First-principles data

## Ti4NiCu in P4/mmm
HISS results
density of electronic states g(E) within roughly 0.4 eV on either side of the Fermi level: 0.480 states/eV per atom

## RhBiS in P213, nickel dopant on a rhodium site, Ni doping level: 12.5%
HSE06 results
calculated width of the largest electronic gap close to E_F: 0.415 eV
calculated occupied-unoccupied gap: 0.000 eV

## TaNbIn in I4mm
N12 results
remark: doubtful: it includes the strain energy of another functional's geometry
formation energy from the elements: 0.05 eV/atom

## B2 RuSi, lithium dopant on a silicon site, 1 out of 16
GGA-PBEsol results
remark: doubtful
ΔE_sub: -0.03 eV

## NbGaF6 in P-1
HSE06 results
calculated E_g: 3.93 eV

## In3Ga3SSe5, sheet
GGA-PBEsol results
ionization potential (IP): 5.86 eV

## Mn3VCr3Ru in Pmmm
r²SCAN results
remark: doubtful
V/N: 13.5 Å³/atom

## K2HgCl4 in C2/m, (001) surface, t_film = 20.6 Å
GGA-PBEsol results
EA: 3.25 eV

## V3InC2 in P63/mmc
GGA-PBEsol results
density of electronic states g(E) within roughly 0.4 eV on either side of the Fermi level: 0.626 states/eV per atom

## CoAuSn4 in P4/mmm, (101) surface, t_film = 14.8 Å
PET-OMat-S (machine-learned potential) results
surface energy per unit area: 0.39 J/m²

## L10 NiFe in P4/mmm
r2SCAN+rVV10 results
density of electronic states g(E) within roughly 0.4 eV on either side of the Fermi level: 0.614 states/eV per atom
spin polarization around the Fermi energy: -57.95 %
maximum local spin moment: 2.962 μ_B
experiment: NiFe (alloy, Fm-3m): ordered moment 2.6 μB (for Fe, neutron diffuse scattering)

## Pd6NiAl2, (001) film, about 12 Å thick ({110} on the underlying tetragonal axes), with Mg for the outermost Al
GGA-PBEsol results
average nearest-neighbor distance: 2.521 Å
thickness d from the bottommost to the topmost atom: 10.54 Å
distance from a substituted site to the nearest host atom in the film: 2.618 Å

## Rb3ZnH5 in I4/mcm, Cu substituting for Zn, 1 in 4
r2SCAN+rVV10 results
M_tot per cell: 1 μ_B
maximum local spin moment: 0.370 μ_B

## La3Al2O7 in I4/mmm, K substituting for La (9-fold site), 1 in 12
GGA-PBEsol results
density of electronic states g(E) within roughly 0.4 eV on either side of the Fermi level: 0.097 states/eV per atom

## YZrZn2 in Fm-3m, Sc substituting for Y, 1 in 8
GGA-PBEsol results
ΔE_sub: -0.17 eV

## IrSbS in Pca21, (100) surface, 6.0 Å film
evGW0@PBEsol results
calculated minimum direct band gap: 1.175 eV